Crystal, Symmetry, System, Method, Remark, Result, experimental value
Co1 Ti1, #164, in the unit cell of CoAl, GGA-PBEsol, -, electronic density of states near the Fermi level (within about 0.2 eV) 1.295 states/eV per atom; spin polarisation of the electronic states near the Fermi level -42.73 %; maximum spin magnetic moment on a single atom 1.789 μB, -
S2 Se1 Zn3, #119, -, HSE06@PBE, -, theoretical Eg (direct) 2.932 eV, -
Co6 Ta1 W1, #187, at 20 GPa, GGA-PBE, -, mean atomic volume 11 Å^3/atom, -
HgTe, P3221, +2.25% biaxial strain in the (0001) plane, PBE+D3, without LO-TO splitting, maximum zone-center phonon frequency (no LO-TO splitting) 174 cm^-1, "HgTe (zinc blende, F-43m): highest zone-centre phonon 116 cm⁻¹ (film, 1.5 K, resonant Raman scattering)"
B27 titanium monosilicide, -, "uniaxial [100] strain of -3.6%, laterally clamped", WC, -, electronic density of states near the Fermi level (within about 0.2 eV) 0.279 states/eV per atom, -
Br1 Cl1 H4 Mg1 O2, #8, -, GGA-PBE, -, mean atomic volume 15 Å^3/atom, -
Nb1 O6 Sr2 Zr1, #123, -, GGA-PBE, doubtful: it includes the strain energy of another functional's geometry, heat of formation -3.0 eV per atom, -
hcp ruthenium metal, #194, +1.5% (101̄0) biaxial strain, GGA-PBE, -, mean atomic volume 14 Å^3/atom, unstrained Ru (P63/mmc): volume 13.55 Å³/atom (diffraction)
As1 C2 Cl1 Co4, #187, at 2 GPa, revTPSS, -, electronic density of states near the Fermi level (within about 0.2 eV) 0.412 states/eV per atom, -
Al1 As2 Ga2 Sb1, #44, uniaxially strained by +0.75% along [100], PET-MAD-S 1.6 (machine-learned potential), -, mean atomic volume 25 Å^3/atom, -
As2 Mg1 Sn1, #160, uniaxially strained by +1.5% along [112̄0], GGA-PBE, doubtful, electronic density of states near the Fermi level (within about 0.2 eV) 0.081 states/eV per atom, -
Hf1 O6 Pb2 Ti1, #38, -, GGA-PBE, -, heat of formation -2.4 eV per atom, -